DFT results

Crystal  Symmetry  Case  Method  Remark  Result  expt.
Cu2GaAlTe4  I-42m, tetragonal  V(Al)^{0}, supercell of 32 atoms  HSE06  -  theoretical max. energy gap near E_F 0.869 eV; theoretical highest occupied to lowest unoccupied eigenvalue gap 0.000 eV  Cu2GaAlTe4 (alloy, I-42d): band gap = 1.42 eV (nanostructure)
Y3Pt2PdIn2Sn  Amm2  (010) surface, 19.9 Å film  optB88-vdW  -  theoretical band-gap energy 0.00 eV  -
La3Rh2PtSn3  P31m, trigonal  Pt(Rh)^{0}, 27 atoms per supercell, pure elements as reference  r2SCAN  -  ΔE_f -0.84 eV  -
HfPdAgIn  F-43m  (110) surface, 9.3 Å film  PBEsol  -  near-Fermi-level density of states (DOS, window half-width ≈ 0.2 eV) 0.681 states/eV per atom  -
Ba2CaCdTi2Se8  Pm, monoclinic  -  r2SCAN  -  hole conductivity effective mass (directional harmonic mean) 1.247 m₀  -
Bi4Al3GaO12  P2  -  SevenNet-0 (machine-learned potential)  -  V/N 14.0 Å³ per atom  -
Cs2MoOBr5  I4mm, tetragonal  (100) slab, 15.0 Å thick layer  PBEsol  -  largest on-site spin moment 0.435 μB  -
In2Ga2SnO8  C2/m, monoclinic  V(O)^{0} (next to 3 Ga and 1 In), supercell of 39 atoms  r2SCAN  -  mean outward displacement of first-shell atoms from the defect site -0.049 Å; maximum host-atom displacement 0.544 Å  -
SrGeN2  P2_1/c, monoclinic  V(N)^{0} (3-fold site), supercell of 32 atoms  ωB97X  doubtful  theoretical max. energy gap near E_F 5.843 eV  -
RbLi2SbBr6  R-3, rhombohedral  Sn(Sb), 1/4 substitution  HSE06  -  theoretical max. energy gap near E_F 2.032 eV; theoretical highest occupied to lowest unoccupied eigenvalue gap 0.812 eV; total spin moment m_s of the cell 1 μB; largest on-site spin moment 0.278 μB  -
beta-indium(II) selenide  P6_3/mmc, hexagonal  isolated sheet, 2L  r2SCAN+D3(BJ)  -  conduction band minimum below the vacuum level 4.41 eV  InSe (layered, R3m): electron affinity = 4.45 eV (few layers)
BaCaLa  P4/nmm, tetragonal  -  PBEsol  -  near-Fermi-level density of states (DOS, window half-width ≈ 0.4 eV) 1.522 states/eV per atom  -
α-cobalt metal  P6_3/mmc, hexagonal  Ga(Co), 1/36 substitution  r2SCAN  doubtful  total spin moment m_s of the cell 60.56 μB  -
Sc4Pt2Ag  R-3m  (0001) surface, 7.4 Å film  EV93  -  near-Fermi-level density of states (DOS, window half-width ≈ 0.2 eV) 0.688 states/eV per atom  -
Fe2Co5Ni4Pd  C2/m, monoclinic  -  EAM (force field)  -  bulk modulus K 162 GPa  -
Hf4TiSe10  P-3m1, trigonal  V(Se)^{0} (site 1 of 5), 45 atoms per supercell, pure elements as reference  GAM  doubtful: it includes the strain energy of another functional's geometry  ΔE_f 2.55 eV  -